We ran DFT (r2SCAN) on Li$_2$SnTeO$_6$ (No. 34) and found that its r2SCAN-calculated ε$_{inf}$ is 3.52. We ran DD-r2SCANH on LiCl·H$_2$O (No. 63) and found that its lowest direct band-to-band transition energy minus band gap in DD-r2SCANH is 0.02 eV. We ran DFT (r2SCAN) on Na$_3$AgC$_4$ (No. 166) and found that its calculated smallest direct gap is 3.16 eV. We ran DFT (r2SCAN) on UIrPtAlSi (P4/nmm) and found that its E$_f$ is -1.02 eV per atom. When SrY$_2$H$_6$ (No. 164) is calculated with DFT (r2SCAN), the first-step weight loss due to H$_2$ release is 0.74 %. We ran DFT (r2SCAN) on LiFeCrOsO$_6$ (No. 146) and found that its calculated electronic band gap is 1.00 eV. When HfOsGe (No. 46) is calculated with DFT (r2SCAN), the total magnetic moment per atom is 0.00 Bohr magnetons per atom. We ran DFT (r2SCAN) on LiMn$_2$AgAs$_2$ (No. 129) and found that its ρ is 5.54 g/cm^3 and its cohesive energy per atom is 3.24 eV per atom. When TlCl (No. 129) is calculated with r2SCAN+rVV10, the E$_f$ is -1.18 eV per atom. Experimentally, TlCl (Pm-3m) has a formation enthalpy of -204.1 kJ/mol, or -1.058 eV/atom (298 K). When KNaO (P4/nmm) is calculated with r2SCAN+rVV10, the bulk elastic modulus is 45 GPa. We ran HSEsol on InAlP$_2$ (No. 26) and found that its total magnetic moment per atom is 0.00 Bohr magnetons per atom. When Fe$_7$Ga (No. 225) is calculated with DFT (r2SCAN), the highest magnetic moment on any atom is 2.98 μ_B, the volume magnetization μ$_{0M}$ is 2.26 T, the abs(P(E$_F$)) is 64 % and the ferromagnetic stabilization energy relative to the lowest competing magnetic order is 134 meV per magnetic atom. When LiLa$_2$NiO$_6$ (No. 148) (species: Li) is calculated with DFT (r2SCAN), the negative of the reaction energy with solid lithium is 3.21 eV per Li atom and the first-stage gravimetric Li uptake capacity is 1.1 %. We ran DFT (r2SCAN) on GdPtAs (P63mc) and found that its highest magnetic moment on any atom is 7.05 μ_B, its volume magnetization μ$_{0M}$ is 1.33 T, its abs(P(E$_F$)) is 62 % and its ferromagnetic stabilization energy relative to the lowest competing magnetic order is 6 meV per magnetic atom. When TaMoS$_4$ (No. 6) is calculated with r2SCAN+rVV10, the total magnetic moment per atom is 0.00 Bohr magnetons per atom. When GdAgZnP$_2$ (No. 156) is calculated with DFT (r2SCAN), the calculated smallest direct gap is 0.65 eV. When Pb2TiO3(CO3) (R-3) is calculated with DFT (r2SCAN), the E$_f$ is -1.95 eV per atom. When BaBi$_2$F$_8$ (No. 23) is calculated with DFT-PBE, the cell volume per atom is 15.4 Å³ per atom. We ran DFT-PBE on Ta$_3$B$_2$C$_2$ (No. 71) and found that its cell volume per atom is 10.3 Å³ per atom. When Fe$_4$F$_{13}$ (No. 123) is calculated with r2SCAN+U, the highest magnetic moment on any atom is 4.08 μ_B, the volume magnetization μ$_{0M}$ is 0.00 T and the ferromagnetic stabilization energy relative to the lowest competing magnetic order is -160 meV per magnetic atom. We ran DFT (r2SCAN) on Li$_2$VCl$_4$ (No. 65) and found that its total magnetic moment per atom is 0.00 Bohr magnetons per atom. When Ca$_3$WO$_6$ (No. 146) is calculated with hybrid DFT (HSE06), the calculated electronic band gap is 5.02 eV. In experiments on Ca3WO6 (P21/c), the band gap is 3.6 eV (powder, diffuse reflectance). When Co$_3$V$_2$O$_7$(OH)$_2$ (No. 164) is calculated with r2SCAN+U (remark: the magnetic order is undecided), the total magnetic moment per atom is 0.56 Bohr magnetons per atom. We ran DFT-PBE on RbNaSe (Pnma) and found that its total magnetic moment per atom is 0.00 Bohr magnetons per atom. We ran r2SCAN+rVV10 on O3-NaCrO2 (R-3m) and found that its total magnetic moment per atom is 0.00 Bohr magnetons per atom. When Li$_3$AlS$_3$ (No. 5) is calculated with a fit to the RPA's screening (on r2SCAN's bands), the range-separation parameter μ is 1.21 Å⁻¹. When CNCl (No. 59) is calculated with hybrid DFT (HSE06), the calculated smallest direct gap is 7.36 eV. We ran DFT (r2SCAN) on EuMgSiO4 (I-4) and found that its cell volume per atom is 13.7 Å³ per atom. When N$_2$SeS$_2$O$_2$ (No. 15) is calculated with r2SCAN+D4, the ρ is 2.71 g/cm^3 and the energy above the convex hull of competing phases is 361 meV atom⁻¹. We ran HSE06+D3 on AlOCl (No. 29) and found that its cell volume per atom is 18.2 Å³ per atom. In experiments on AlOCl (Pmmn), the volume is 16.71 Å³/atom (diffraction). We ran DFT (r2SCAN) on Mn$_4$Fe$_2$BeSi$_2$ (No. 38) and found that its ρ is 6.03 g/cm^3, its cohesive energy per atom is 4.15 eV per atom and its electronic DOS g(E$_F$) is 0.40 per eV per atom. We ran hybrid DFT (HSE06) on Ge$_3$TeCl$_4$ (No. 5) and found that its calculated smallest direct gap is 2.40 eV.